Simulation summary

Within rev-vdW-DF2, Sn2S3O12 (space group R-3) is found to have an a of 8.512 angstrom, a lattice parameter c of 22.83 angstrom, a density of 3.656 g/cm³, an average nearest-neighbor distance of 1.571 angstrom, a minimum distance from S to its nearest neighbors of 1.452 angstrom and a longest S–neighbour distance in the first coordination sphere of 1.529 angstrom. Within r²SCAN, MgV₂O₄ (space group I4₁/amd, No. 141) (+1% biaxial strain in the (001) plane) (remark: doubtful: differences from other cells or methods may come from unequal k-meshes, smearings or other settings) is found to have a maximum local spin moment of 1.435 μ_B. Experiment gives unstrained MgV2O4 (I41/amd) an ordered moment of 0.7 μB (for V, neutron diffraction). NaTl-type LiCd (space group Fd3̄m, No. 227) was studied in r²SCAN (remark: without LO-TO splitting), where its highest-frequency Γ mode without LO–TO splitting equals 330 cm-1. Within rev-vdW-DF2, 3R graphite (carbon) (started as R-3m (form 1)) is found to have a V/N of 8.7 Å3/atom. As measured, it has a volume of 8.74 Å³/atom (diffraction). Within EAM (force field), Fe₅Co₄Pd (space group P4/mmm, No. 123) (-1% biaxial strain in the (001) plane) (remark: doubtful: it relaxed to a cell whose proportions differ from the given one's by over 8%) is found to have a V/N of 11.7 Å3/atom. Within MACE-MPA-0 (machine-learned potential), Cd2Zn4S3Te3 (space group Cm) is found to have a Hill-averaged shear modulus GH of 18.96 GPa, a Hill Young's modulus EH of 49.88 GPa, a ν (Hill average) of 0.316, a longitudinal acoustic velocity (polycrystalline average) of 3.750 km s⁻¹, a transverse acoustic velocity vT in polycrystalline form of 1.946 km s⁻¹ and an elastic-constant Debye temperature TD of 217.0 K. In3Al2BN6 (space group P3m1) was studied in r²SCAN, where its calculated energy gap equals 0.96 eV. Within PBE+D3, In2Ga6Se5S3 (space group P3m1) is found to have a calculated lowest direct band-gap energy E_dir of 0.818 eV. beta-indium(II) selenide (space group P6₃/mmc, No. 194) was studied in PBE+D3(BJ), where its lowest optical-branch frequency at the BZ center (negative for an imaginary mode) equals 17.24 cm-1. ordered Sn₀.₂₅Si₀.₇₅ (space group Pmma, No. 51) was studied in PET-OMAD-S (machine-learned potential), where its V/N equals 23.1 Å3/atom. Within r²SCAN, Re2MoO9 (space group I4/mmm) (I4/mmm order with 67% unlike pairs) (remark: doubtful: it includes the strain energy of another functional's geometry) is found to have a formation energy of -1.81 eV/atom. NiCr₂S₂O₁₀ (space group P1̄, No. 2) was studied in PBE+U, where its maximum local spin moment equals 1.770 μ_B. Within WC, ordered Ti₀.₂₅Zr₀.₇₅O₂ (space group Pmm2, No. 25) is found to have a calculated lowest direct band-gap energy E_dir of 2.765 eV. Mn2O3 (space group Ia-3) was studied in PET-OMat-S (machine-learned potential), where its V/N equals 11.1 Å3/atom. Experimentally, it has a volume of 10.48 Å³/atom (diffraction). Within GGA-PBEsol, Cu2ScGaO4 (space group P-3m1) is found to have a formation energy of -1.88 eV/atom. Within GGA-PBE, InGaPAs (space group Pmm2, No. 25) (-0.75% biaxial strain in the (001) plane) is found to have an a of 4.080 angstrom, a lattice parameter b of 4.107 angstrom, a lattice parameter c of 5.921 angstrom, a density of 4.860 g/cm³, an average nearest-neighbor distance of 2.478 angstrom and a minimum distance from In to its nearest neighbors of 2.567 angstrom. Within AM05, PdAuSn₈ (space group C222, No. 21) (remark: doubtful: the k-mesh, or the interpolation on it, may be too coarse) is found to have a density of states N(E) averaged over approximately EF ± 0.2 eV of 0.385 states/eV per atom. Within r²SCAN, Pb₃SnI₈ (space group P3m1, No. 156) is found to have a me* of 0.41 m_0. Within PBE+D3(BJ), CdSnBr₆ (space group R3, No. 146) is found to have a V/N of 31.3 Å3/atom. Within GGA-PBEsol, WTiO₄ (space group Cmmm, No. 65) (-1.5% biaxial strain in the (001) plane) is found to have an a of 6.528 angstrom, a lattice parameter b of 6.755 angstrom, a lattice parameter c of 2.878 angstrom, a density of 7.738 g/cm³, an average nearest-neighbor distance of 1.953 angstrom and a minimum distance from Ti to its nearest neighbors of 1.954 angstrom. nitrate of potash (KNO₃) (space group R3m, No. 160) was studied in GGA-PBE (remark: doubtful), where its lattice parameter c equals 9.427 angstrom. As measured, it has a = 5.487, c = 9.156 Å (diffraction). Ba3Y2O6 (space group I4/mmm) was studied in LDA, where its calculated lowest direct band-gap energy E_dir equals 2.526 eV. Within GGA-PBE, ordered ZnS₀.₅Se₀.₅ (space group P3m1, No. 156) (remark: doubtful: it includes the strain energy of another functional's geometry) is found to have a formation energy of -0.75 eV/atom. Within r²SCAN, ScGe₂BiO₆ (space group Amm2, No. 38) is found to have a density of states N(E) averaged over approximately EF ± 0.2 eV of 0.398 states/eV per atom. Within PET-OMat-S (machine-learned potential), Ga₄Al₄P₃As₅ (space group Pm, No. 6) (-1.6% uniaxial strain along [010]) is found to have a V/N of 22.4 Å3/atom. CuPt-ordered InP₀.₅As₀.₅ was studied in MACE-MPA-0 (machine-learned potential), where its V/N equals 28.1 Å3/atom. AuCu₆ (space group R3̄m, No. 166) (-0.5% uniaxial strain along [0001]) was studied in GGA-PBEsol (remark: doubtful), where its axial stress under uniaxial loading (tensile positive) equals -1.022 GPa. Within GGA-PBEsol, FeZn3C4 (space group Immm) (at 8 GPa) is found to have a longest Zn–neighbour distance in the first coordination sphere of 2.801 angstrom and a volumetric strain of -4.407 %. Within GGA-PBEsol, Nb₂CN (space group Pmmm, No. 47) (Pmmm order) is found to have a V/N of 10.8 Å3/atom. Y₂CuO₄ (space group I4/mmm, No. 139) was studied in MACE-MPA-0 (machine-learned potential), where its V/N equals 12.7 Å3/atom. Within revTPSS, Pb₂CuO₂Br (space group R3̄m, No. 166) is found to have a direction-averaged hole mass mh (harmonic mean) of 1.030 m_0. Within GGA-PBE, molybdenum diarsenide (MoAs₂) (space group C2/m, No. 12) (+5.4% shear strain between [001] and [010]) is found to have a density of states N(E) averaged over approximately EF ± 0.2 eV of 0.343 states/eV per atom.